When the (116) face of Be2PbGeP4 [I-4] is calculated with r2SCAN meta-GGA (remark: may be polar), the specific surface energy is 0.9 J/m^2.
We ran r2SCAN meta-GGA on NdB3O6 [C2/c] and found that its atomic volume is 10 Å³/atom. When it is measured, the volume is 10.18 Å³/atom (diffraction).
When ordered In0.75Al0.25N [Pmn2_1] is calculated with r2SCAN with spin-orbit coupling, the Rashba character of the spin texture around the conduction band minimum in r²SCAN is 0.00 % and the valley splitting Δv of the valence band edge at the r²SCAN level is 0.000 meV.
We ran r2SCAN meta-GGA on Tm4HfN5 [I4/m] and found that its E_form is -2.1 eV per atom.
We ran TASK on quartz-type BAsO4 [P3121] and found that its calculated energy difference ΔEg between the smallest direct and fundamental band gaps in TASK is 0.08 eV.
We ran r2SCAN meta-GGA on the (021) face of CaHgCd2 [Cmcm] and found that its specific surface energy is 0.7 J/m^2.
When LaPr3Co8Sb8 [P4/mmm] is calculated with r2SCAN meta-GGA, the E_form is -0.5 eV per atom.
When the point defect F_i in SrZnBi2 [I4/mmm] is calculated with r2SCAN+rVV10, the F binding energy (one added atom) is 3.59 eV, the volume change on inserting one F atom is 25.2 Å^3 and the M_tot(host cell + one F atom) − M_tot(host cell) is 0.53 μB.
When CuCrVS4 [Imma] is calculated with r2SCAN, for its lowest face, the surface energy γ is 0.60 J/m^2 and the workfunction ϕ is 5.60 eV.
When Fe5Ni2ZnSb16 [P2/m] is calculated with r2SCAN meta-GGA, the ρ is 7.81 g/cm3, the energy above the lowest-energy combination of other phases is 86 meV per atom, the cohesion energy is 3.10 eV per atom and the density of states at the Fermi level is 0.31 per eV per atom.
When NaBiO2 [C2/c] is calculated with DD-RSH-CAM with spin-orbit coupling, the calculated bandgap is 2.7 eV.
We ran r2SCAN meta-GGA on the (112) face of Ge2SiS6 [Ibam] (remark: perhaps lowered by a distortion) and found that its specific surface energy is 0.4 J/m^2.
We ran r2SCAN meta-GGA on Ba3V2O7 [I4/mmm] (remark: with most of the surface rearranged) and found that its elongation of the Wulff polyhedron is 1, its Wulff shape flatness is 1.66, its Wulff area ratio A_{hkl}/A_total for the dominant form is 46 %, its Wulff-shape surface energy Σγ_hkl A_hkl/ΣA_hkl is 0.55 J/m^2, its energy of formation for a particle 5 nanometres in size is -2.892 eV per atom and its Wulff crystal sphericity is 0.85.
When La10Sn3Bi3 [P-62m] is calculated with r2SCAN+rVV10, the bulk modulus B is 49 GPa.
When ScMoO4 [Pbcn] is calculated with r2SCANh, the magnetization M is 0.0 μB per atom.
When Sr3Co2O4Cl2 [I4/mmm] is calculated with r2SCAN meta-GGA, the calculated bandgap is 0.6 eV.
When the (102) face of chalcopyrite MgSnAs2 is calculated with r2SCAN+rVV10, the specific surface energy is 0.8 J/m^2.
When the (01-12) surface of Er3Mn2Co7 [R-3m] is calculated with r2SCAN meta-GGA, the work function Φ is 3.5 eV.
We ran RPBE on the (331) face of Pd7Ge [Fm-3m] and found that its specific surface energy is 1.1 J/m^2.
When Ni2Te4Br [C2/m] is calculated with r2SCAN+rVV10, the sliding barrier ΔE_slide is 2.76 meV Å⁻² and the interlayer sliding barrier (at the harder gap if there are two) is 2.76 meV Å⁻².
We ran r2SCAN meta-GGA on Ga2AsS [P4/mmm] and found that its bulk modulus B is 85 GPa.
When Sr6Si2O [P2_1/c] is calculated with r2SCAN meta-GGA, the magnetization M is 0.0 μB per atom.
When ordered CuAlTe0.5S1.5 [C2] is calculated with HSE06 hybrid DFT, the calculated min. direct gap is 2.39 eV and the calculated band gap in the presence of spin-orbit coupling is 2.35 eV.
We ran r2SCAN+rVV10 on Ga2Te3 [Cc] and found that its ρ is 5.52 g/cm3, its energy above the lowest-energy combination of other phases is -3 meV per atom and its cohesion energy is 3.08 eV per atom. Measurements on Ga2Te3 (F-43m) find a cohesive energy of 3.04 eV per atom (heats of formation). Measurements on Ga2Te3 (zinc blende, F-43m) find a density of 5.57 g/cm³.